First-principles data

Q: What does DFT-r2SCAN give for the (331) surface plane of cubic ScPd₆Sn [No. 225]?
A: The E_surf is 1.62 J m-2.

Q: What does DFT-r2SCAN give for monoclinic Mg₂GaSbN₄ [No. 7]?
A: The shear modulus G is 75 GPa and the tensile modulus is 192 GPa.

Task: estimate the r2SCAN+rVV10 result for Ca2SnS4 [Pnma].
Answer: elongation of the Wulff shape 1.13, flatness of the crystal's equilibrium form 1.041, Wulff area fraction of the main facet family 37 %, weighted surface energy γ̄ (Wulff shape) 0.66 J m-2, E_form (5 nm NP) -1.482 eV atom⁻¹ and Wulff crystal sphericity 0.93

Task: estimate the DFT-HSE06 result for tetragonal Ag₂SeF₆ [No. 136].
Answer: theoretical band-gap energy 4.25 eV

Task: estimate the r2SCAN+rVV10 result for monoclinic ScSiTe₃ [No. 11].
Answer: net spin moment 0.00 μB per atom

Task: estimate the DFT-r2SCAN result for the (0001) surface plane of trigonal Ti₆N [No. 162].
Answer: E_surf 2.43 J m-2

Q: What does DFT-r2SCAN give for tetragonal Ru₃Si [No. 123]?
A: The net spin moment is 0.00 μB per atom.

Q: What does r2SCAN+rVV10 give for NdOCl [P4/nmm]?
A: The B_0 is 89 GPa.

Q: What does r2SCAN+rVV10 give for Pd3Te4 [R-3m]?
A: The volume per atom is 23.3 Å^3/atom.

Task: estimate the DFT-HSE06 result for In6S7 [P21/m].
Answer: theoretical smallest valence-to-conduction band separation at the same k-point 0.81 eV and theoretical band gap in the presence of spin-orbit coupling 0.81 eV
In the lab, it shows a band gap of 0.64 eV (single crystal, electrical conductivity and Hall coefficient against temperature) and a band gap of 0.93 eV (optical band-edge spectroscopy).

Q: What does DFT-r2SCAN give for the (210) surface plane of tetragonal Ho₂CdGe₂ [No. 127]?
A: The E_surf is 1.20 J m-2.

Task: estimate the DFT-r2SCAN result for cubic La₂Pd₂O₇ [No. 227].
Answer: high-frequency dielectric constant ε_∞ (r2SCAN) 8.70